MgBAsO5 (P3121) was studied in DFT-HSE06, where its ρ equals 3.823 g/cm^3, its average distance from each atom to its closest neighbor equals 1.616 Å, its unit-cell parameter a equals 6.402 Å, its c equals 6.977 Å and its mean distance d_avg of the 10 nearest atoms from the Mg site equals 2.530 Å.
Within PET-MAD-S 1.6 (machine-learned potential), Mo15Sn2Se19 (R-3c) (-2% biaxial strain in the (0001) plane) is found to have an energy difference ΔE with respect to the unstrained lattice of 2.780 meV per atom and a mean in-plane stress σ∥ (positive = tensile) of -0.994 GPa.
When Ag (P63/mmc) is measured, the volume is 18.04 Å³/atom (diffraction). 4H hexagonal Ag was studied in GFN1-xTB (tight binding), where its average volume per atom equals 19 Å³ per atom.
In the lab, Cr3C2 (Pnma) at ambient pressure shows a band gap of 0 eV (metallic, no gap). tongbaite (Cr3C2) (at 4.5 GPa) was studied in DFT-PBEsol, where its calculated band gap Eg equals 0.0 eV.
Zr12AlGaO2 (R-3) was studied in WC, where its calculated band gap Eg equals 0.0 eV.
Nb6AlGa (Pm-3) (on the lattice of Nb6AlSn) was studied in SCAN, where its D(E) averaged from about 0.2 eV below to about 0.2 eV above EF equals 1.399 states/eV per atom.
CoNiGe2Si2 (R3m) (at 2.5 GPa) was studied in DFT-r2SCAN, where its D(E) averaged from about 0.2 eV below to about 0.2 eV above EF equals 0.186 states/eV per atom.
Pb3V2O7 (I4/mmm) was studied in DFT-HSE06, where its calculated band gap Eg equals 0.0 eV.
Rb2Ag2HfSe4 (C222) (on the lattice of Rb2Ag2HfS4) was studied in MACE-MPA-0 (machine-learned potential), where its G_Hill equals 11.22 GPa, its Young's modulus E in the Hill approximation equals 29.26 GPa, its ν_VRH equals 0.304, its polycrystalline longitudinal sound velocity equals 2.667 km/s, its transverse acoustic velocity vT in polycrystalline form equals 1.415 km/s and its ΘD (elastic) equals 153.2 K.
As measured, C10H10O4S2 (P-1) at ambient pressure has a volume of 10.29 Å³/atom (296 K, diffraction). Within r²SCAN+D3(BJ), C10H10O4S2 (P-1) (at 4 GPa) is found to have an average volume per atom of 8 Å³ per atom.
Within DFT-r2SCAN, SnPtS4 (P-4m2) is found to have a calculated band gap Eg of 1.6 eV.
Within HSE12s, Fe3CoPtNi7 (Pmmm) (-0.5% biaxial strain in the (001) plane) is found to have a D(E) averaged from about 0.4 eV below to about 0.4 eV above EF of 0.236 states/eV per atom, a spin polarization ratio near the Fermi energy of -27.16 % and a maximum site-projected spin moment of 3.557 Bohr magnetons.
Within HSE12s, CoAgCu6 (P2/m) is found to have a calculated band gap Eg of 0.0 eV.
Ba4Au2BiP (Pmmm) was studied in TASK, where its CBM effective mass equals 0.15 m₀.
Zn3HgS2Se2 (R3m) was studied in SevenNet-0 (machine-learned potential), where its ΔHf equals -0.6 eV per atom.
V2Co3Ni (C2) was studied in DFT-PBEsol, where its average volume per atom equals 11 Å³ per atom.